formula & symmetry & functional & result & observed \\
\hline
CdK$_{3}$F$_{6}$ & P2$_{1}$/c, no. 14 & HSE06 & computed minimum direct band gap 0.62 eV & - \\
CoCuS$_{4}$ & P2/m, no. 10 & r²SCAN & average Bader volume per Cu atom 10.7 Å3; average Bader volume per Co atom 10.0 Å3; average Bader volume per S atom 18.0 Å3 & - \\
arsenic triselenide (As$_{2}$Se$_{3}$) & R$\bar{3}$m, no. 166 & GW (G0W0@r2SCAN) & computed E$_{gap}$ 0.75 eV & As2Se3 (P21/c): band gap 1.99 eV (an indirect gap, at 10 K, by electroabsorption, on a single crystal) \\
UAc$_{3}$K$_{4}$S$_{8}$ & R$\bar{3}$m, no. 166 & HSE06 & computed E$_{gap}$ 1.34 eV & - \\
Ag3Bi3TiS8 & R-3m & r2SCAN shifted to the HSE06 gap & static refractive index n(0) 3.68; ion-clamped dielectric constant 13.5; refractive index at 589 nm 3.64; long-wavelength refractive-index anisotropy 0.637; Δn at 589 nm 0.309; direct absorption onset at α = 1 μm⁻¹ 1.31 eV & - \\
Sn$_{3}$Rh & Cmce, no. 64 & r²SCAN & electric field gradient V$_{zz}$ at Rh -1.55 ×10²¹ V/m²; electric field gradient asymmetry η at the rhodium nucleus 0.62 & - \\
CrSe2 & P63/mmc & r2SCAN+rVV10 & average Bader volume per Cr atom 10.1 Å3; average Bader volume per Se atom 25.4 Å3 & - \\
ordered TiIn$_{0.75}$Al$_{0.25}$ & P4/mmm, no. 123 & r²SCAN & shear modulus of elasticity 64.3 GPa; elastic modulus (E) 160 GPa; Poisson's ratio ν 0.24; theoretical density 6.36 g cm⁻³; bulk modulus −V(∂P/∂V) 102 GPa; universal anisotropy index A^U 0.47 & - \\
Zr$_{2}$BaS$_{4}$ & Cmcm, no. 63 & r²SCAN & unsigned quadrupole coupling constant (QCC) of Zr 14.5 MHz; highest Zr NQR frequency 3.99 MHz & - \\
Mg5Al2 & C2/m & r²SCAN & intraband plasma frequency 7.24 eV; v$_{F}$,rms 10.6 ×10⁵ m/s; λ × ρ$_{0}$ 10.5 ×10⁻¹⁶ Ω m²; ω$_{p}$,min 6.60 eV; maximum plasma frequency 7.75 eV; ρ$_{0λ}$ along the best axis 9.45 ×10⁻¹⁶ Ω m² & - \\
SnSc$_{2}$O$_{2}$ & I4/mmm, no. 139 & r²SCAN & enthalpy of formation -2.68 eV/atom & - \\
Pb$_{2}$TlKCl$_{6}$ & R3, no. 146 & r2SCAN shifted to the HSE06 gap with spin–orbit coupling & refractive index for 589 nm light polarised normal to the c axis 2.09; RI at 589 nm (along c) 2.04 & - \\
Cr$_{2}$NaK$_{3}$Br$_{9}$ & P$\bar{3}$m1, no. 164 & r2SCAN+U+rVV10 & m$_{e}$* 0.59 m₀ & - \\
Re$_{3}$Rb$_{2}$Se$_{6}$ & C2/c, no. 15 & r2SCAN+rVV10 & m$_{e}$* 1.90 m₀ & - \\
MnAgS$_{2}$ & Cm, no. 8 & r²SCAN & maximum ρλ over the transport axes 72.1 ×10⁻¹⁶ Ω m² & - \\
potassium oxopentachlororhenate(V) (K$_{2}$ReOCl$_{5}$) & Pnma, no. 62 & r2SCAN+rVV10 shifted to the HSE06 gap & static refractive index n(0) 1.85; ion-clamped dielectric constant 3.40; refractive index at 589 nm 1.92; long-wavelength refractive-index anisotropy 0.017; Δn at 589 nm 0.013; direct absorption onset at α = 1 μm⁻¹ 2.30 eV & - \\